Computed values

SiO2 [P6322], +0.8% uniaxial strain along [0001]; DFT-r2SCAN; energy relative to the unstrained cell: 0.715 meV/atom; uniaxial stress, positive in tension: 1.841 GPa
Rh6GaSn [Cmmm]; AM05; density of states within about 0.4 eV of the Fermi level: 1.033 states/eV per atom
LaPdZnGe2 [I-4m2]; DFT-PBEsol; resistivity times mean free path, ρλ (in the basal plane): 20.68 10⁻¹⁶ Ω m²; resistivity times mean free path, ρλ (along c): 23.34 10⁻¹⁶ Ω m²; Poisson's ratio (Hill average): 0.304; longitudinal speed of sound in a polycrystal: 4.563 km/s; transverse speed of sound in a polycrystal: 2.421 km/s; elastic Debye temperature: 302.9 K
Ni2SnIn [P4/mmm]; DFT-PBEsol; density of states within about 0.2 eV of the Fermi level: 0.325 states/eV per atom; mean Fermi velocity: 7.121 10⁵ m/s; shear modulus (Hill average): 33.76 GPa; Young's modulus (Hill average): 93.28 GPa; elastic constant C11: 182.3 GPa; elastic constant C12: 96.66 GPa
CrAu4 [I4/m]; HISS (remark: not the ground state); density of states within about 0.2 eV of the Fermi level: 0.256 states/eV per atom; spin polarisation near the Fermi level: 6.55 %; largest spin moment on one atom: 4.243 μB [lab value: ordered moment = 3.2 μB (Au4X structure, for Cr, literature magnetic measurement)]
Ti6SeO5 [P-62m]; DFT-PBEsol; shear modulus (Hill average): 132.4 GPa; Young's modulus (Hill average): 329.9 GPa; highest zone-centre vibration of the computed cell: 489.2 cm⁻¹; energy of mixing from TiO and TiSe in the P-6m2 structure: 234.4 meV/atom; Poisson's ratio (Hill average): 0.246; longitudinal speed of sound in a polycrystal: 8.235 km/s
CdCl2-type MgCl2, sheared by +1.8% between the [1-100] and [11-20] axes; r²SCAN+D3(BJ); energy relative to the unstrained cell: 0.648 meV/atom; shear stress: 0.522 GPa
ordered Sr0.2Ca0.8S [C2/m]; DFT-r2SCAN; lowest optical phonon at the zone centre (negative if imaginary): 102.8 cm⁻¹; mean electronic relative permittivity: 4.526; long-wavelength refractive index (mean over directions): 2.127
CoPdCu2N [P4/mmm], under biaxial strain of -3% in the (001) plane; PET-OMat-S (machine-learned potential) (remark: without LO-TO splitting); highest zone-center phonon: 624 cm-1
Zn2InPN4 [I-4]; TASK; calculated band gap: 2.41 eV
Sr2ScO4 [I4/mmm]; SevenNet-0 (machine-learned potential); volume: 15.5 Å³/atom
RhTeS2 [C2/m], under biaxial strain of +1.6% in the (001) plane; r²SCAN+SOC; density of states within about 0.2 eV of the Fermi level: 0.309 states/eV per atom; mean Fermi velocity: 5.745 10⁵ m/s; energy relative to the unstrained cell: 5.927 meV/atom; mean in-plane stress, positive in tension: 2.700 GPa
Ti4In3 [P6/mmm]; SevenNet-0 (machine-learned potential); volume: 19.5 Å³/atom
TaW5 [Cmmm], -3.6% [001] uniaxial strain, lateral dimensions fixed; DFT-PBEsol; density of states within about 0.2 eV of the Fermi level: 0.368 states/eV per atom; energy relative to the unstrained cell: 34.66 meV/atom; uniaxial stress, positive in tension: -20.22 GPa
LiLuTe2 [R-3m]; DFT-PBEsol; electron effective mass: 0.35 m_e
ordered LaAlSe1.5S0.5 [Pm]; DFT-r2SCAN (remark: doubtful); hole mass (harmonic mean over directions): 0.536 m_e